Simulation summary

[DFT (r2SCAN)] Ru2Al3 [P-3m1], (01-12) surface plane: work function Φ = 4.60 eV
[hybrid DFT (HSE06)] ZnInON [Pca2_1], carriers: electrons (remark: or more): min[E_CB2(k) − E_CB1(k)] for k near the CBM (HSE06) = 3 eV
[PET-MAD, anharmonic (SCPH), static frequency at 300 K, on a structure that the potential relaxed and DFT didn't] BiCd4O(BO3)3 [Cm], temperature: 300: static-limit frequency of the softest q = 0 optical phonon at 300 K from SCPH with a machine-learned force field = -34 cm⁻¹
[Boltzmann equation in r2SCAN] wurtzite AlN [P63mc]: r2SCAN BTE coherent share of κ_lat at 300 K = 0.03 %, ratio of κL in the most conductive direction to that in the least conductive at 300 K (Boltzmann transport, r²SCAN) = 1.12, κ_lat along the lowest-conductivity axis (T = 300 K, BTE, r²SCAN) = 311.57 W/m-K, ⟨Γ/ω⟩ (phonon BTE, r2SCAN, 300 K) = 0.19 %, r2SCAN direction-averaged lattice thermal conductivity κL at 300 K = 336.9 W/m-K; vs measured: thermal conductivity = 180 W/(m K) (wurtzite, ceramic)
[DFT (r2SCAN)] Zr5TaN6 [C2/m]: atomic volume = 11.8 Å^3/atom
[ensemble Monte Carlo (on r2SCAN's valleys corrected by HSE06, with an input set by hand)] ordered Mg0.4Zn0.6Se0.2S0.8 [I-4m2], bands: hse06, direction: fastest, kelvin: 300, field: 100, length: 50, screening: 0.0904 (remark: with an input chosen by hand): electron ⟨v⟩ over the first 50 nm travelled at F = 100 kV/cm = 1.63 10⁷ cm/s, electron mobility parallel to the electric field (Monte Carlo) = 330 cm²/(V s)
[TASK] GaSI [I4_1/a]: calculated TASK band gap indirectness (E_dir − Eg) = 0.07 eV
[HSEsol] TlCl2 [I4_1/a] (remark: without LO-TO splitting): highest Γ-point phonon frequency = 294 cm⁻¹
[Boltzmann equation in PBEsol] beta-NaFeO2-type magnesium silicon nitride, temperature: 300, grain: 1000: average lattice thermal conductivity at 300 K from the Boltzmann transport equation (PBEsol) = 52.53 W/m-K, phonon thermal conductivity κph in the direction where it is lowest, from the Boltzmann equation with the PBEsol functional at 300 K = 48.03 W/m-K, PBEsol-BTE phonon thermal conductivity anisotropy factor (maximum/minimum) at T = 300 K = 1.15, mean frequency-normalised phonon broadening at 300 K from Boltzmann transport with the PBEsol functional = 0.44 %, κC/(κP + κC) at T = 300 K (PBEsol phonon BTE) = 0.64 %, PBEsol mean LTC in 1000 nm grains at 300 K from Boltzmann transport theory = 40.32 W/m-K; vs measured: thermal conductivity = 23 W/(m K) (ceramic, 300 K)
[r2SCAN+DMFT at 600 K with J = 0.35 eV and a fixed double counting, paramagnetic, with an assumed rate for phonons] D03-ordered triiron aluminide, j: 0.35, double counting: fixed, bands: r2scan, kelvin: 600: DMFT resistivity in the paramagnetic state at 600 K = 163 micro-ohm cm
[r2SCAN+U] Ti2VO4 [Cmmm]: αV/3 (r2SCAN+U, full QHA, 300 K) = 7.7 10⁻⁶/K, percentage of the positive CTE contribution offset by negative-Grüneisen modes at 300 K (r2SCAN+U) = 2 %
[DFT (r2SCAN)] NbMo3 [Immm], (121) surface: work function Φ = 3.86 eV
[DFT (r2SCAN)] Ti5VC3 [C2/m]: a* − b* = -1.2
[HSE06, on the structure from r2SCAN] Nd3FeO6 [Cmc2_1]: clamped-ion dielectric permittivity ε(∞) = 4.02
[DFT (r2SCAN)] Sc2TiO5 [Amm2]: largest squared coupling factor of the longitudinal thickness mode = 0.8 %, largest d33 over all crystal orientations = 3.5 pC/N, highest longitudinal piezoelectric stress constant = 0.56 C/m², largest thin-film transverse piezoelectric coefficient e31,f = 0.61 C/m², piezoelectric voltage coefficient g33 along the direction of its maximum = 21.5 mV m/N, (e31,f²/ε)_max = 2.8 GPa
[Boltzmann equation in PET-MAD, on a structure that the potential relaxed and DFT didn't] černýite (CCdTS), temperature: 300: κC/(κP + κC) at 300 K (phonon BTE, ML potential) = 2.44 %, τ_4ph⁻¹/τ_tot⁻¹ for heat-carrying phonons at T = 300 K (machine-learned potential, Boltzmann equation) = 22.7 %, phonon mean free path at which the normalized cumulative κL reaches 0.5 (BTE with an MLFF, T = 300 K) = 126.0 nm, κL along a at 300 K (MLIP, BTE) = 5.91 W/m-K, lattice thermal conductivity along the b axis at 300 K from the Boltzmann transport equation with a machine-learning potential = 5.91 W/m-K, c-axis κ_lat at 300 K from Boltzmann transport with a machine-learned force field = 5.21 W/m-K
[DFT (r2SCAN)] NiAs-type titanium monoantimonide: formation energy from the elements = -0.56 eV atom⁻¹; vs measured: formation enthalpy = -126.6 kJ/mol (powder, 298 K, high-temperature direct synthesis calorimetry)
[phonons at Γ and the response to a field (r2SCAN+rVV10)] In4AsP3 [Amm2]: zero-frequency dielectric constant ε(0) given to AMSET = 13.2, effective polar phonon frequency in energy units = 39 meV
[the Boltzmann equation for a metal (r2SCAN, scaled by Ziman's formula, with PBEsol's spin-orbit correction)] Lu5GeS5 [C2/m]: Ziman resistivity ρe-ph at T = 77 K = 3.98 micro-ohm cm
[r2SCAN+rVV10] Cu2CdGeTe2Se2 [C2]: shear modulus G = 23 GPa, Young's modulus = 62 GPa
[DFT (r2SCAN)] Li2Cu7Zn3 [Fmmm]: shear modulus G = 44 GPa, Young's modulus = 117 GPa
[HSE06+D3] YAgS2 [R3m]: clamped-ion dielectric permittivity ε(∞) = 5.90, lowest Γ-point optical vibrational wavenumber = 28 cm⁻¹, wavenumber of the highest vibrational mode at the Brillouin zone center with TO–LO splitting = 376 cm⁻¹
[Boltzmann equation in the hybrid HSE06] Ag2MgGeTe4 [I-4], temperature: 300: HSE06 lattice thermal conductivity κ_lat at 300 K, averaged over x, y and z = 1.2 W/m-K, lattice thermal conductivity along the least conductive direction at 300 K (BTE, HSE06) = 1.17 W/m-K, lattice thermal conductivity anisotropy ratio κ_max/κ_min at 300 K (BTE, HSE06) = 1.03, avg. phonon linewidth/frequency (300 K, BTE, HSE06) = 3.67 %, coherence (tunnelling) conductivity normalised to total κL at 300 K (HSE06 + BTE) = 6.52 %
[r2SCAN+rVV10] BaZnAsF [P4/nmm]: calculated Eg^dir = 0.57 eV